| formula | space group | system | theory | remark | highest phonon wavenumber at q = 0 (without LO–TO splitting) [cm⁻¹] | expt. |
|---|---|---|---|---|---|---|
| full-Heusler FeCo$_{2}$Ge | - | [110] axis strained uniaxially by +2.4% | SevenNet-0 (machine-learned potential) | without LO-TO splitting | 228 | - |
| Pt$_{3}$Au$_{2}$Cu | #164 | - | SevenNet-l3i5 (machine-learned potential) | without LO-TO splitting | 223 | - |
| NiMgZn$_{5}$ | #123 | - | DFT (PBEsol) | without LO-TO splitting | 264 | - |
| Na2SO4 | I-42m | - | r2SCAN meta-GGA | without LO-TO splitting | 1114 | Na2SO4 (thenardite, Fddd): highest zone-centre phonon = 1154 cm⁻¹ (Raman spectroscopy) |
| In$_{3}$Sn | #139 | - | HSE06 hybrid DFT | doubtful: it relaxed to a cell whose proportions differ from the given one's by over 8%; without LO-TO splitting | 112 | - |
| Mg2Ga2S5 | P-3m1 | - | BEEF-vdW | without LO-TO splitting | 445 | - |
| Ga$_{2}$GeS | #166 | constrained to the Sc$_{2}$GeS lattice | DFT-LDA | without LO-TO splitting | 185 | - |
| Ru$_{5}$Ni | #123 | - | PET-OMat-S (machine-learned potential) | without LO-TO splitting | 243 | - |